DFT results

Pd5Ni2 [#139]; HLE17; electronic DOS in a window of about ±0.2 eV centered on the Fermi energy: 1.072 states/eV per atom; spin polarization around the Fermi energy: -53.68 %; largest single-site spin moment (m_max): 0.759 μB
OsGa2(001) [#70], 10.9 Å thick film; WC; work function: 4.70 eV
Pd4Ag3Ga(100) [#139], 10.4 Å thick film; HSEsol (remark: doubtful: it includes the strain energy of another functional's geometry); surface formation energy: 1.29 J/m2
La8As5P [#82], point defect V_As^0 (site 2 of 2), 28-atom cell, chemical potentials of the pure elements; AM05 (remark: doubtful: it includes the strain energy of another functional's geometry); ΔEf: 3.88 eV
Sr3Nb4O12 [#204], point defect Hf_Nb, 1/8 substitution; r2SCAN+SOC; electronic DOS in a window of about ±0.4 eV centered on the Fermi energy: 0.169 states/eV per atom
LaAu2In2 [#139]; vdW-DF2; electronic DOS in a window of about ±0.2 eV centered on the Fermi energy: 0.551 states/eV per atom
MgCd3Te4 [Pmm2], Hg substituting for Cd (site 1 of 2), 1 in 12; DFT (LDA) (remark: doubtful: it includes the strain energy of another functional's geometry); substitutional energy: 0.50 eV
YHOSe(110) [#11], 12.5 Å thick film; DFT-r2SCAN; electron affinity (EA): 1.59 eV
Ba3SrBi2S [Immm]; DFT-HSE06; average distance from Ba to its 2 nearest neighbors: 3.221 Å
rutile MgF2 [P42/mnm], S substituting for F, under -1% of biaxial strain in the (001) plane, 1 in 16; HSE06@PBE; calculated largest energy gap near the Fermi level: 3.545 eV; calculated electronic gap between occupied and empty levels: 2.471 eV; net spin magnetic moment per cell: 1 μB; largest single-site spin moment (m_max): 0.453 μB [expt.: undoped MgF2 (P42/mnm): band gap 12.4 eV (reflectance)]
TiVO4 [Pmma], (110) surface, 4.0 Å film; DFT-PBEsol; mean NN distance: 1.758 Å; film thickness measured between the outermost atomic centers: 3.387 Å; closest atom–atom distance: 1.709 Å
CaScZn4 [F-43m]; DFT (LDA); electronic DOS in a window of about ±0.4 eV centered on the Fermi energy: 0.590 states/eV per atom
Zr3AlC [#63], point defect C_i^0, 30-atom cell, chemical potentials of the pure elements; DFT-r2SCAN; ΔEf: -0.34 eV
Y2Sc2GaN5 [#160], point defect Zr_Sc (site 2 of 2), 1/6 substitution; DFT-HSE06 (remark: doubtful: it includes the strain energy of another functional's geometry); substitutional energy: -0.02 eV
La5P4As, slab cut parallel to the (001) plane, thickness ≈ 11 Å, indexed as {110} in the underlying cubic cell, Sc substituted for the outermost La; DFT-r2SCAN; work function: 4.45 eV
V3WRu2, slab cut parallel to the (010) plane, thickness ≈ 13 Å, indexed as {110} in the underlying cubic cell, Mn substituted for the outermost Ru; DFT-HSE06; work function: 4.91 eV
Ca3NTe [#166], point defect Se_Te, 1/7 substitution; rMS-RPBEl (remark: doubtful: it includes the strain energy of another functional's geometry); substitutional energy: 0.00 eV
FrAgS(010) [#63], 13.7 Å thick film; DFT-PBEsol; electron affinity (EA): 2.07 eV
LiBeAs(11-20) [#186], 5.8 Å thick film; HISS; calculated band gap: 1.37 eV
ScSeS [P-1], (010) surface, 9.6 Å film; HISS (remark: doubtful: it includes the strain energy of another functional's geometry); surface formation energy: 0.26 J/m2
Sr7CaMg2Zn6 [#42]; DFT-r2SCAN; crystallographic density Dx: 3.753 g/cm³; mean NN distance: 3.305 Å; a: 11.10 Å; lattice parameter b: 15.75 Å; lattice constant c: 11.08 Å; average distance from Sr to its 14 nearest neighbors: 3.639 Å
Hf3Zn3N [Fd-3m], B substituting for N, 1 in 4; DFT-r2SCAN; substitutional energy: 2.75 eV
Zr2N2O [#12], point defect V_Zr^0 (5-fold site), 30-atom cell, chemical potentials of the pure elements; DFT-HSE06 (remark: doubtful: it includes the strain energy of another functional's geometry); ΔEf: 11.12 eV
CdNiC2O6 [#148], point defect V_Cd^0, calculated in a cell of 40 atoms; DFT-r2SCAN; average outward breathing displacement of the defect's nearest neighbours: 0.107 Å; maximum atomic displacement in the host lattice: 0.203 Å
ScNbGe, (001) film, about 7 Å thick (on the ordered crystal's own axes), with Sb for the outermost Sc; BEEF-vdW; work function: 3.96 eV
TaCoSi [#62], point defect Ge_Si, 1/8 substitution; DFT-r2SCAN; a: 6.192 Å; lattice parameter b: 3.642 Å; lattice constant c: 6.987 Å; average nearest-neighbor distance at the 9-coordinate dopant site: 2.515 Å; volumetric strain based on volume per atom: 0.717 %
NiPdAuZn3 [#139]; SevenNet-0 (machine-learned potential) (remark: doubtful: it relaxed to a cell whose proportions differ from the given one's by over 8%); shear modulus (VRH average): 19.25 GPa; VRH-averaged elastic modulus E: 55.09 GPa; frequency of the highest optical mode at Γ in the computed cell: 201.9 cm^-1; NiAu2Zn3–NiPd2Zn3 mixing energy (P4/mmm endmembers as reference): -10.58 meV/atom; polycrystalline Poisson's ratio ν (Hill average): 0.431; longitudinal wave velocity of the polycrystalline aggregate: 3.819 km/s
SnGe3O6 [#146]; DFT-HSE06; strong-absorption onset (α = 10 μm⁻¹): 4.310 eV; reflectance (589 nm): 12.05 %; refractive index at 589 nm: 2.064; 589 nm extinction coefficient: 0.000; refractive index at 193 nm: 2.004; 193 nm extinction coefficient: 0.884
Pt2NiCu9(0001) [#164], 12.5 Å thick film; DFT-r2SCAN; surface formation energy: 1.54 J/m2
Sc2SiSe(11-20) [#166], 7.6 Å thick film; DFT-PBEsol; surface formation energy: 1.39 J/m2
PbF3(001) [#225], 18.0 Å thick film; DFT (LDA) (remark: doubtful: it includes the strain energy of another functional's geometry); surface formation energy: 0.21 J/m2
La3Rh2AgIn3(10-10) [#189], 19.6 Å thick film; DFT-r2SCAN; surface formation energy: 1.01 J/m2